- Ge2N2O (Cmc2_1, #36): DFT-PBEsol theoretical energy gap 2.8 eV
- (11-20) CuAu6 surface (R-3m, #166), 7.3 Å film: DFT-r2SCAN theoretical energy gap 0.0 eV
- LiInO2 (R-3m): DFT-HSE06 theoretical energy gap 3.9 eV [measured: LiInO2 (tetragonal, I41/amd): band gap 4.0 eV (powder, UV-vis diffuse reflectance)]
- Sc4O3Se2S (C2, #5): r2SCAN+D3(BJ) theoretical energy gap 1.1 eV
- (11-20) Ba2HF3 surface (R3m, #160), 4.4 Å film: PBE0@PBE theoretical energy gap 5.0 eV
- alpha-quartz SiO2: HSE06@PBE theoretical energy gap 7.6 eV [measured: band gap 9.0 eV (quartz, approximate)]
- Bi2Na2S3Te (Cm, #8): PBE0@PBE theoretical energy gap 2.3 eV
- AlIn2As3 (Pm, #6): HSE06@PBE theoretical energy gap 1.0 eV
- AgLi3 (Fm-3m, #225): DFT-PBEsol theoretical energy gap 0.0 eV
- (100) Hg2Rb surface (Imma, #74), 8.0 Å film: DFT-PBEsol theoretical energy gap 0.0 eV
- LiOH (P4/nmm, #129), ultrathin sheet, 3 layers: HSE06@PBE theoretical energy gap 5.5 eV
- InScO3 (P3m1), (11-20) surface, 6.7 Å film: DFT-HSE06 theoretical energy gap 3.3 eV